First-principles data

With PBEsol, we obtain for InGaAsSb [Pmm2] (-1.6% biaxial strain in the (100) plane) an a of 4.337 angstrom, a unit-cell edge length b of 4.257 angstrom, a unit cell dimension c of 6.027 angstrom, a crystallographic density Dx of 5.689 g/cm^3, an average distance from each atom to its closest neighbor of 2.567 angstrom and a shortest Sb–neighbor distance in the first coordination shell of 2.610 angstrom.

With PBE, we obtain for InGa5N6 [Cm] (+2% biaxial strain in the (001) plane) an a of 12.36 angstrom, a unit-cell edge length b of 3.338 angstrom, a unit cell dimension c of 7.695 angstrom, a crystallographic density Dx of 5.941 g/cm^3, an average distance from each atom to its closest neighbor of 1.991 angstrom and a shortest N–neighbor distance in the first coordination shell of 1.943 angstrom.

With r2SCAN, we obtain for monoclinic diindium trioxide [C2/m] (-1% (100) biaxial strain) an a of 12.25 angstrom, a unit-cell edge length b of 3.280 angstrom, a unit cell dimension c of 6.807 angstrom, a crystallographic density Dx of 7.023 g/cm^3, an average distance from each atom to its closest neighbor of 2.085 angstrom and a shortest In–neighbor distance in the first coordination shell of 2.067 angstrom. Measurements on unstrained In2O3 (cubic bixbyite, Ia-3) find a density of 7.17 g/cm³ (298 K).

Calculations on AgFeInF6 [P321] with PBE+U yield an a of 9.619 angstrom and a unit cell dimension c of 5.033 angstrom.

With PBE+U, we obtain for orthorhombic CrSO4 [Pnma] an a of 8.646 angstrom, a unit-cell edge length b of 7.107 angstrom and a unit cell dimension c of 5.068 angstrom.

With PBEsol, we obtain for NaCuO [I4/mmm] (+2% biaxial strain in the (001) plane) an a of 8.924 angstrom, a unit cell dimension c of 4.641 angstrom, a crystallographic density Dx of 3.685 g/cm^3, an average distance from each atom to its closest neighbor of 2.004 angstrom, a shortest Na–neighbor distance in the first coordination shell of 2.342 angstrom and a maximum distance from Na to its first-shell neighbors of 2.427 angstrom. When unstrained NaCuO (I4/mmm) is measured, a = 8.87, c = 4.67 Å (diffraction).

Calculations on LiNbO3-type zinc metagermanate (+1% (0001) biaxial strain) with PBEsol yield an a of 5.085 angstrom, a unit cell dimension c of 12.99 angstrom, a crystallographic density Dx of 6.369 g/cm^3, an average distance from each atom to its closest neighbor of 1.910 angstrom, a shortest O–neighbor distance in the first coordination shell of 1.889 angstrom and a maximum distance from O to its first-shell neighbors of 1.991 angstrom.

Calculations on AlZrTaC3 [C2] with PBE yield an a of 5.523 angstrom, a unit-cell edge length b of 9.542 angstrom, a unit cell dimension c of 3.192 angstrom, a crystallographic density Dx of 8.108 g/cm^3 and an average distance from each atom to its closest neighbor of 2.215 angstrom.

With PBE, we obtain for cubic KNbH3 [Pm-3m] (-2% (111) biaxial strain) an a of 3.946 angstrom, a crystallographic density Dx of 3.653 g/cm^3, an average distance from each atom to its closest neighbor of 2.130 angstrom, a shortest H–neighbor distance in the first coordination shell of 1.973 angstrom, a maximum distance from H to its first-shell neighbors of 1.973 angstrom and an out-of-plane strain normal to (111) of 1.093 %.

Calculations on a sheet of HfVSe2Te2 (-2% uniaxial strain along a shortest lattice vector) with PBE yield an a of 3.623 angstrom, a unit-cell edge length b of 6.424 angstrom, an average distance from each atom to its closest neighbor of 2.634 angstrom, a height difference Δz between the highest and lowest atoms of 3.440 angstrom, a shortest Hf–neighbor distance in the first coordination shell of 2.611 angstrom and a maximum distance from Hf to its first-shell neighbors of 2.910 angstrom.

Calculations on orthorhombic YbSi [Cmcm] (+1% (100) biaxial strain) with PBE yield an a of 4.476 angstrom, a unit-cell edge length b of 10.77 angstrom, a unit cell dimension c of 3.915 angstrom, a crystallographic density Dx of 7.079 g/cm^3, an average distance from each atom to its closest neighbor of 2.761 angstrom and a shortest Yb–neighbor distance in the first coordination shell of 3.068 angstrom. When YbSi (Cmcm) is measured, a = 4.19, c = 3.77 Å (on the paper's own axes). When unstrained YbSi (Cmcm) is measured, the density is 8.169 g/cm³ (X-ray).

With PBE, we obtain for tetragonal YSc3In3N7 [I4mm] an a of 3.305 angstrom, a unit cell dimension c of 32.53 angstrom, a crystallographic density Dx of 6.226 g/cm^3 and an average distance from each atom to its closest neighbor of 2.275 angstrom.